{"compound": "trigonal barium calcium titanium oxide (Ba2CaTi3O9)", "space_group": "No. 164", "system": "constrained to the Ba2SrTi3O9 lattice", "method": "vdW-DF-C09", "theoretical smallest direct gap [eV]": 1.992}
{"compound": "hexagonal In4Se3S", "space_group": "No. 187", "method": "r2SCAN+D3(BJ)", "volume [Å³ per atom]": 28.9}
{"compound": "TiNiZn2", "space_group": "P4/mmm", "method": "DFT-PBEsol", "lattice constant a [Å]": 2.861, "lattice constant c [Å]": 6.444, "density [g/cm³]": 7.472, "mean distance to the nearest neighbour [Å]": 2.525}
{"compound": "tetragonal magnesium zinc telluride (MgZnTe2)", "space_group": "No. 115", "method": "PBE+D3(BJ)", "theoretical smallest direct gap [eV]": 1.594}
{"compound": "tungsten telluride (WTe2)", "system": "2D sheet, ε_biax = +0.8% in plane", "method": "DFT-PBEsol", "electron affinity [eV]": 3.67}
{"compound": "trigonal Pb6S3SeTe2", "space_group": "No. 156", "method": "DFT-PBEsol", "formation energy [eV per atom]": -0.33}
{"compound": "cubic niobium vanadium carbide (Nb3VC4)", "space_group": "No. 221", "method": "SevenNet-0 (machine-learned potential)", "longitudinal speed of sound in a polycrystal [km/s]": 8.231, "transverse speed of sound in a polycrystal [km/s]": 4.146, "elastic Debye temperature [K]": 623.1}
{"compound": "monoclinic rubidium gold copper oxide (Rb2AuCuO2)", "space_group": "No. 12", "method": "DFT-PBEsol", "formation energy [eV per atom]": -0.90}
{"compound": "CdGeI6", "system": "2D sheet, ε_biax = +0.8% in plane", "method": "DFT-PBEsol", "electron affinity [eV]": 5.67}
{"compound": "tetragonal lead lanthanum aluminum oxide (PbLaAlO4)", "space_group": "No. 107", "method": "SevenNet-0 (machine-learned potential)", "formation energy [eV per atom]": -2.59}
{"compound": "trigonal copper manganese aluminum fluoride (CuMnAlF6)", "space_group": "No. 163", "method": "PBE+U", "volume [Å³ per atom]": 12.1}
{"compound": "GeSe", "system": "2D sheet, ε_biax = +6% in plane", "method": "DFT (r2SCAN)", "hole mass (harmonic mean over directions) [m_e]": 0.443}
{"compound": "trigonal Zr3CN2", "space_group": "No. 164", "system": "(11-20) in-plane biaxial strain of +1.5%, no out-of-plane cell relaxation", "method": "DFT-PBEsol", "mean distance to the nearest neighbour [Å]": 2.298, "shortest distance from N to its first shell of neighbours [Å]": 2.288, "longest distance from N to its first shell of neighbours [Å]": 2.369}
{"compound": "In2AlAs2Sb", "space_group": "Imm2", "method": "TASK", "theoretical band gap [eV]": 1.19}
{"compound": "open-framework Si (Si24)", "system": "+3% biaxial strain parallel to (100)", "method": "spline MEAM (force field)", "volume [Å³ per atom]": 21.9, "observed": "unstrained Si (Fd-3m): volume 20.02 Å³/atom (298 K, diffraction)"}
{"compound": "monoclinic lanthanum yttrium aluminum oxide (La2YAlO6)", "space_group": "No. 12", "method": "DFT (LDA)", "formation energy [eV per atom]": -3.76}
{"compound": "Mg3O2S", "space_group": "P-3m1", "method": "SevenNet-0 (machine-learned potential)", "elastic constant C44 [GPa]": 54.52, "Poisson's ratio (Hill average)": 0.265, "longitudinal speed of sound in a polycrystal [km/s]": 7.317, "transverse speed of sound in a polycrystal [km/s]": 4.139, "elastic Debye temperature [K]": 595.3}
{"compound": "CdZnSSe", "space_group": "P3m1", "system": "-0.75% biaxial strain in the (0001) plane", "method": "PET-OMat-S (machine-learned potential)", "remark": "without LO-TO splitting", "highest zone-center phonon frequency [cm⁻¹]": 261}
{"compound": "hexagonal intermetallic Mn3Sn", "space_group": "No. 194", "system": "magnetic ordering: ferromagnetic", "method": "DFT-PBE", "largest spin moment on one atom [μB]": 1.619, "observed": "Mn3Sn (P63/mmc): ordered moment 3 μB (for Mn, by neutron diffraction)"}
{"compound": "GeSiO4", "space_group": "I-4", "method": "DFT-PBEsol", "theoretical smallest direct gap [eV]": 4.650}
{"compound": "trigonal zinc cadmium mercury selenide (Zn2Cd2HgSe5)", "space_group": "No. 156", "method": "DFT-PBE", "formation energy [eV per atom]": -0.54}
{"compound": "orthorhombic intermetallic Mn3AgZn2", "space_group": "No. 65", "method": "DFT-PBE", "remark": "doubtful: it includes the strain energy of another functional's geometry", "formation energy [eV per atom]": 0.19}
{"compound": "HgLi5", "space_group": "P-6m2", "method": "DFT-PBEsol", "formation energy [eV per atom]": -0.10}
{"compound": "monoclinic zirconium platinum sulfide (ZrPtS4)", "space_group": "No. 10", "system": "+2% axial strain in the [010] direction", "method": "PBE+D3(BJ)", "volume [Å³ per atom]": 19.8}
{"compound": "cubic barium titanium tin oxide (Ba2TiSnO6)", "space_group": "No. 225", "method": "DFT-PBE", "theoretical smallest direct gap [eV]": 2.699}
{"compound": "rock-salt ScN", "space_group": "No. 225", "system": "(001) in-plane biaxial strain of -3%, no out-of-plane cell relaxation", "method": "DFT-PBEsol", "remark": "without LO-TO splitting", "highest zone-center phonon frequency [cm⁻¹]": 399, "observed": "ScN (Fm-3m): highest zone-centre phonon 340.7 cm⁻¹ (film, spectroscopic ellipsometry)"}
{"compound": "orthorhombic InBiGaAlSb4", "space_group": "No. 39", "system": "-2% biaxial strain parallel to (100)", "method": "DFT (r2SCAN)", "longest distance from Ga to its first shell of neighbours [Å]": 2.706, "strain normal to the (100) plane [%]": 2.427}
{"compound": "orthorhombic intermetallic Fe3Co", "space_group": "No. 65", "system": "+3% axial strain in the [010] direction", "method": "DFT (LDA)", "density of states within about 0.2 eV of the Fermi level [states/eV per atom]": 0.813, "mean Fermi velocity [10⁵ m/s]": 3.220, "spin polarisation near the Fermi level [%]": -22.66, "largest spin moment on one atom [μB]": 2.531}
{"compound": "tetragonal barium cadmium bismuth fluoride (BaCdBiF)", "space_group": "No. 129", "method": "DFT-PBE", "remark": "doubtful: the gap is so narrow that the bands may be inverted", "hole mass (harmonic mean over directions) [m_e]": 0.210}
{"compound": "zinc-blende ZnO", "method": "MACE-MPA-0 (machine-learned potential)", "volume [Å³ per atom]": 12.4, "observed": "ZnO (P63mc): volume 11.90 Å³/atom (298 K, diffraction)"}
{"compound": "Al2AsSb", "space_group": "R3m", "system": "-1.5% uniaxial strain along [0001]", "method": "DFT-PBEsol", "remark": "without LO-TO splitting", "highest zone-center phonon frequency [cm⁻¹]": 362}
{"compound": "monoclinic TaMo3S7Te", "space_group": "No. 8", "method": "vdW-DF-cx", "volume [Å³ per atom]": 18.9}